Calculated properties

BH in Fmmm; r²SCAN; atomic volume: 7.2 Å³ per atom
β-gallium selenide in P63/mmc, no. 194; HSE06; atomic volume: 27.4 Å³ per atom; vs lab value: volume 24.24 Å³/atom (diffraction)
ThLuSb2Te2 in P4mm, no. 99; r²SCAN+rVV10; atomic volume: 28.4 Å³ per atom
Sr4Re7O28Cl in P1; r²SCAN; atomic volume: 19.3 Å³ per atom
InMg5Si in P4/mmm, no. 123; r²SCAN; atomic volume: 21.7 Å³ per atom
BiLaO2Se in I4mm, no. 107; r²SCAN+rVV10; atomic volume: 19.2 Å³ per atom
zinc-blende gallium phosphide; HSE06; atomic volume: 20.4 Å³ per atom; vs lab value: volume 20.24 Å³/atom (diffraction)
ScAuBeS3 in P-3m1, no. 164; r²SCAN; atomic volume: 19.5 Å³ per atom
Rh2LaSi2 in I4/mmm, no. 139; PBEsol; atomic volume: 17.1 Å³ per atom
Li4UO5 in I4/m; r²SCAN+U; atomic volume: 9.9 Å³ per atom
RhTlO3 in R3c, no. 161; r²SCAN; atomic volume: 11.7 Å³ per atom
GaAsBr in P-3m1, no. 164; r²SCAN+rVV10; atomic volume: 27.2 Å³ per atom
MgCuSn3P5 in C2; r²SCAN+rVV10; atomic volume: 23.3 Å³ per atom
SrAuIn2 in Cmcm; r²SCAN; atomic volume: 25.5 Å³ per atom
antiperovskite InHo3N; r²SCAN; atomic volume: 21.6 Å³ per atom; vs lab value: volume 21.59 Å³/atom (diffraction)
OsV14Sb in C2/m, no. 12; r²SCAN; atomic volume: 13.7 Å³ per atom